Computed values

Formula, Space group, System, Functional, Remark, Result, observed
ordered AgBr0.5I0.5, C2/m, under +3.6% shear between [010] and [100], GFN1-xTB (tight binding), doubtful, directionally averaged hole effective mass (harmonic mean) 0.479 m_e, -
TaW, Pm-3m, -, DFT-PBEsol, -, mean density of states in a window of roughly ±0.2 eV centred on E_F 0.731 states/eV per atom; mean carrier speed at the Fermi energy 6.813 10⁵ m/s, -
Ca6CoO12Ti2Zn, R32, -, DFT-PBEsol, -, volume per atom 11.7 Å³/atom, -
O2SnZn, Imma, -, MACE-MPA-0+D3(BJ) (machine-learned potential), -, enthalpy of formation -1.32 eV atom⁻¹, -
AlGaInN3, Cm, -, PET-OMat-S+D3(BJ) (machine-learned potential), -, volume per atom 12.4 Å³/atom, -
Al4Ir2NiPt, Pm, same cell size and shape as Ir2PtNiSi4, DFT-PBEsol, -, mean density of states in a window of roughly ±0.2 eV centred on E_F 0.430 states/eV per atom, -
AlBi2LuO6, R3, -, DFT-PBE, -, electron band mass 1.12 m_e, -
Ga2S3, R-3c, +3.6% biaxial strain in the (0001) plane, CHGNet 0.3.0 (machine-learned potential), -, volume per atom 20.1 Å³/atom, "unstrained Ga2S3 (Cc): volume = 21.34 Å³/atom (294 K, diffraction)"
cubic SrTiO3, Pm-3m, -, DFT-PBE, without LO-TO splitting, highest Γ-point phonon frequency 511 cm-1, "highest zone-centre phonon = 546.1 cm⁻¹ (cubic perovskite, single crystal, 300 K, FTIR reflectivity)"
AlLa2O6Ru, I4/m, (001)-plane biaxial strain: +1.5%, DFT-PBEsol, -, out-of-plane strain ε_⊥ for the (001) orientation -1.114 %, -
TaWMoN3, R3, -0.75% biaxial strain in the (0001) plane, DFT-r2SCAN, -, volume per atom 10.2 Å³/atom, -
Al3N7Sc4, R3m, -, DFT-r2SCAN, -, enthalpy of formation -1.82 eV atom⁻¹, -